formula; space group; case; method; remark; result; experimental value
AlGaZnSe4; #82; -; DFT (r2SCAN); -; atomic volume 24.2 Å^3/atom; -
InPF6; #148; -; DFT (PBEsol); -; direction-averaged hole mass mh (harmonic mean) 2.881 m0; -
Mn3CoNi4; P4/mmm; +1.5% biaxial strain in the (001) plane; TASK; -; "N(E) within ~0.2 eV of EF 0.485 states/eV per atom; spin polarization near the Fermi level -47.06 %; largest atomic spin magnetic moment 3.695 Bohr magnetons"; -
Pd6MnAl; #123; -; DFT (r2SCAN); -; net magnetic moment μ 0.59 μB per atom; -
Ag2BaSiS3Se; #36; -; mBEEF; -; electron effective mass 0.25 m0; -
Pt3Cu3Co2; #6; -; rVV10; -; "N(E) within ~0.2 eV of EF 0.932 states/eV per atom; spin polarization near the Fermi level -55.70 %; largest atomic spin magnetic moment 1.760 Bohr magnetons"; -
C4H4N8; #14; at 6 GPa; HSE06+D3(BJ); -; calculated band-gap energy 3.04 eV; -
C20H16Br2; P-1; -0.8% biaxial strain in the (001) plane; r2SCAN+D3(BJ); -; calculated band-gap energy 3.22 eV; -
Ta2HgO6; #136; +3% biaxial strain in the (001) plane; DFT (PBEsol); -; atomic volume 13.1 Å^3/atom; -
CoCN2; #194; -; DFT (PBEsol); -; "calculated density 4.805 g/cm³; average distance from each atom to its closest neighbor 1.430 Å; lattice constant a 2.936 Å; c-axis lattice parameter 9.165 Å; average Co-site bond length (6 nearest neighbors) 1.993 Å"; -
cubic NbKO3; -; -; rMGGAC; -; "strong-absorption onset (α = 10 μm⁻¹) 2.991 eV; R(589 nm) 18.65 %; index of refraction n for 589 nm light 2.520; extinction coefficient k at 589 nm 0.000; index of refraction n for 193 nm light 0.664; extinction coefficient k at 193 nm 0.653"; NbKO3 (amorphous): refractive index 2.119 (barrier layer amorphised by He ion implantation, waveguide mode profiling)
MnCd6Te7; #160; -; DFT (PBEsol); doubtful: the gap is so narrow that the bands may be inverted; electron effective mass 0.05 m0; -
Pt4NiAl2Ru3; Amm2; -; MACE-MPA-0 (machine-learned potential); -; enthalpy of formation -0.34 eV per atom; -
GaY3Se4S2; #1; -; DFT (r2SCAN); -; largest Ga–ligand distance in the first coordination shell 2.438 Å; -
Ta2NbIr3In3; Amm2; -; PET-MAD-S 1.6 (machine-learned potential); -; enthalpy of formation -0.31 eV per atom; -
GaPt2Hg2; #71; -; PET-MAD-S 1.6 (machine-learned potential); -; "shear modulus (VRH average) 23.32 GPa; Young's modulus (Voigt–Reuss–Hill average) 65.34 GPa; Voigt-Reuss-Hill Poisson ratio ν_VRH 0.401; polycrystalline longitudinal sound velocity 3.063 km s⁻¹; aggregate shear-wave velocity VS 1.244 km s⁻¹; elastic Debye temperature θD 157.2 K"; -
TaNi3; Pmmn; -; HISS; -; calculated band-gap energy 0.00 eV; -
Ni2Mn; #11; -; DFT (PBEsol); -; "aggregate shear-wave velocity VS 3.129 km s⁻¹; elastic Debye temperature θD 471.4 K"; -
AuPt6Fe; #139; -; BEEF-vdW; -; net magnetic moment μ 0.00 μB per atom; -
CsKPdSi2; P3m1; on the lattice of CsRbPdSi2; HSE12; -; calculated band-gap energy 1.14 eV; -
ZrUCsTe5; #51; +1.5% shear strain between [001] and [010]; DFT (r2SCAN); -; calculated band-gap energy 0.00 eV; -
Ni2PdCuMn2; #123; at 4 GPa; hybrid DFT (HSE06); -; calculated band-gap energy 0.00 eV; -
Cd4S2SeTe; #115; -; DFT (r2SCAN); -; "C33 61.89 GPa; C44 21.41 GPa; Voigt-Reuss-Hill Poisson ratio ν_VRH 0.366; polycrystalline longitudinal sound velocity 3.744 km s⁻¹; aggregate shear-wave velocity VS 1.719 km s⁻¹; elastic Debye temperature θD 188.6 K"; -
CrZrHf2N4; #47; -; hybrid DFT (HSE06); -; enthalpy of formation -1.50 eV per atom; -
Ag3Ni5; #69; -1.2% uniaxial strain along [100]; DFT (r2SCAN); -; net magnetic moment μ 0.38 μB per atom; -
Sc4As2SbSe; #10; +3.6% biaxial strain in the (001) plane, other dimensions held; DFT (r2SCAN); -; "average distance from each atom to its closest neighbor 2.822 Å; shortest As–neighbor distance in the first coordination shell 2.785 Å; largest As–ligand distance in the first coordination shell 2.819 Å"; -
Bi2Ge3O9; #176; -1.2% biaxial strain in the (11-20) plane; r2SCAN+D3(BJ); -; atomic volume 14.5 Å^3/atom; unstrained Bi2Ge3O9 (P63/m): volume 14.86 Å³/atom (diffraction)
IrCa2O4; #123; -; DFT (PBEsol); -; atomic volume 13.3 Å^3/atom; IrCa2O4 (P-62m): volume 11.70 Å³/atom (diffraction)
Mg4Ta2Pd3Ir3; P4/mmm; -; DFT (PBEsol); -; bulk modulus K 146 GPa; -
Ga2Al2BaO7; #176; at 1.5 GPa; DFT (PBEsol); -; atomic volume 12.1 Å^3/atom; -
InAsO4; #14; -; DFT (r2SCAN); -; average In-site bond length (6 nearest neighbors) 2.147 Å; -
Co4Rh; I4/m; -; DFT (PBEsol); -; atomic volume 11.2 Å^3/atom; -